Formula  Space group  Method  Result  expt.
hexagonal chromium gallium carbide (Cr<sub>2</sub>GaC)  No. 194  AM05  bulk elastic modulus 204 GPa  bulk modulus = 188 GPa (powder, synchrotron XRD in a diamond anvil cell to 50 GPa)
A15 V3Si  Pm-3n  vdW-DF3-opt2  average volume per atom 12.7 Å^3/atom  volume = 13.24 Å³/atom (diffraction)
alpha-lithium orthoborate  -  HSE06+D3  high-frequency relative permittivity 2.51  -
Ti<sub>2</sub>GeC MAX phase  -  r²SCAN+D4  shear modulus (isotropic average) 117 GPa; polycrystalline elastic modulus E 285 GPa; polycrystalline Poisson's ratio ν 0.220; elastic stiffness c11 310 GPa; elastic stiffness c12 83.7 GPa; elastic stiffness c13 105 GPa  -
pyrite-type osmium disulfide  -  r²SCAN+D3  average volume per atom 14.8 Å^3/atom  volume = 14.79 Å³/atom (diffraction)
Tb4GaSbS9  Aea2  optB88-vdW  a-axis lattice constant 13.568 Å; b 13.892 Å; c-axis lattice parameter 14.113 Å  a = 13.53, b = 13.85, c = 14.05 Å (293 K, diffraction, on the paper's own axes)
tetragonal EuIrGe<sub>3</sub>  No. 107  PBE0  a-axis lattice constant 4.445 Å; c-axis lattice parameter 10.034 Å  a = 4.43, c = 10.041 Å (tetragonal BaNiSn3-type, powder XRD)
wurtzite beryllium oxide  -  optB88-vdW  sound velocity, longitudinal 12.0 km/s; S-wave velocity V<sub>S</sub> 7.31 km/s; θ<sub>Debye</sub> 1256 K  longitudinal speed of sound = 11.5 km/s (ceramic, Thermalox grade, sample density 2.84 g/cm3), transverse speed of sound = 7.411 km/s (wurtzite, 298 K, Hill average from single-crystal constants, ultrasonic pulse), Debye temperature = 1173 K (approximate)
zircon-type scandium phosphate  No. 141  r2SCAN  highest Γ-point phonon frequency including LO-TO splitting 1199 cm^-1  -
CaTe2O5  P21/c  r²SCAN0  calculated E<sub>g</sub> (direct) 5.97 eV  -
demicheleite-(I) (bismuth sulfoiodide)  No. 62  r²SCAN-L  average volume per atom 32.6 Å^3/atom  volume = 29.62 Å³/atom (diffraction)
Ag2In2GeSe6  Cc  PBE+D3  calculated energy gap 0.37 eV  optical gap = 1.55 eV (single crystal, 300 K)